DFT results

perovskite GeMgO<sub>3</sub> [Pnma, orthorhombic]; PBE; calculated smallest direct gap: 3.166 eV; vs measured: GeMgO3 (Pbca): optical gap 5.68 eV (polycrystal, 295 K, diffuse reflectance)
CsRbFCl [P4/mmm]; PBE; calculated smallest direct gap: 4.606 eV
HfO<sub>8</sub>Si<sub>3</sub> [C2/m, monoclinic]; GW (G0W0 from PBE); calculated smallest direct gap: 5.636 eV
Nb<sub>2</sub>O<sub>10</sub>PTa [Pm, monoclinic], same cell size and shape as TaNb<sub>2</sub>VO<sub>10</sub>; HSE06; calculated smallest direct gap: 2.636 eV